| Formula | Symmetry | System | Theory | Remark | Result | experiment |
|---|---|---|---|---|---|---|
| Mg2HgTe3 | Cc, No. 9 | - | a fit to the RPA's screening (on r2SCAN's bands) | - | inverse range of the dielectric screening 1.09 Å⁻¹ | - |
| PbTaF7 | P2_1/m, No. 11 | - | r2SCAN0 | without LO-TO splitting | highest-frequency Γ mode without LO–TO splitting 678 cm-1 | - |
| Heusler Co2FeGe | - | - | r²SCAN | - | ΔEf -0.20 eV/atom | formation enthalpy = -46 kJ/mol, or -0.12 eV per atom (give or take 0.022, at 298 K, by direct synthesis calorimetry) |
| Co3(C2O4)(SeO3)2 | C2/m, No. 12 | - | Boltzmann equation in the hybrid HSE06 | - | ratio of coherences' conductivity κC to total lattice thermal conductivity at 300 K (Boltzmann equation, HSE06) 11.16 %; phonon ⟨Γ/ω⟩ at 300 K (HSE06, BTE) 3.69 % | - |
| perovskite KZnF3 | - | temperature: 300 | HSE | - | c-axis lattice thermal conductivity at 300 K from the Boltzmann transport equation with HSE06 2.96 W/(m K) | thermal conductivity = 5.5 W/(m K) (295 K) |
| Co8Pt3 | C2/m, No. 12 | - | r²SCAN | - | ΔEf -0.07 eV/atom | - |
| Nb3N2 | R-3c, No. 167 | - | r²SCAN | - | net magnetization 0.00 μ_B/atom | - |
| CdIn4Sb4S | R3m, No. 160 | - | r2SCAN+rVV10 | - | ΔEf -0.28 eV/atom | - |